Crystal  Space group  System  Functional  Remark  Result  experiment
Cs3CoBr5  #140  +2% (001) biaxial strain  DFT (LDA)  -  total magnetic moment per atom 0.33 μB/atom  -
PtCu  I41/amd  on the lattice of NiCu  vdW-DF-cx  -  electronic density of states near the Fermi level (within about 0.2 eV) 0.643 states/eV per atom; average vF 3.462 10⁵ m/s  -
Al4GaP7N12  P3m1  -  DFT-PBEsol  doubtful  ΔHf -0.11 eV/atom  -
YbPbTe2  #166  -  SevenNet-0 (machine-learned potential)  -  lowest optical phonon frequency at Γ (imaginary shown as negative) 41.72 cm⁻¹  -
LiAgIn2Se4  I-4  -  PBE+D3  -  hole effective mass (harmonic mean over directions) 0.290 m_0; Voigt–Reuss–Hill shear modulus 13.28 GPa; Young's modulus (Voigt–Reuss–Hill average) 36.08 GPa; elastic constant C11 51.49 GPa; elastic constant C12 36.63 GPa  -
HfNiGe  #216  +2% biaxial strain parallel to (001), zero out-of-plane strain  DFT-PBE  -  lowest optical phonon frequency at Γ (imaginary shown as negative) 172.6 cm⁻¹  -
LuYOsMg  #216  ε_[110] = +0.8%, uniaxial  PET-OMat-S (machine-learned potential)  -  strain energy Es 0.341 meV atom⁻¹; σ (uniaxial, tension positive) 0.641 GPa  -
AuGaGeTe4  Aem2  -  DFT-PBE  -  density 6.281 g cm⁻³; average nearest-neighbor distance ⟨dNN⟩ 2.669 Å; lattice parameter a 8.633 Å; length of lattice vector b 8.669 Å; c-axis length 12.01 Å  -
indium(II) sulfide  #140  -  DFT-PBE  without LO-TO splitting  maximum zone-center phonon frequency (no LO-TO splitting) 321 cm⁻¹  InS (Pnnm): highest zone-centre phonon = 317.6 cm⁻¹ (single crystal, 300 K, Raman scattering)
LuYAl2O6  #123  -  r2SCAN+rVV10  doubtful: it includes the strain energy of another functional's geometry  ΔHf -3.61 eV/atom  -
Pb3V2O7  #68  -  DFT-r2SCAN  -  highest spin moment of any atom 0.970 Bohr magnetons  -
MoSTe  -  2D slab  DFT-PBE  doubtful  electron affinity (EA) 3.37 eV  -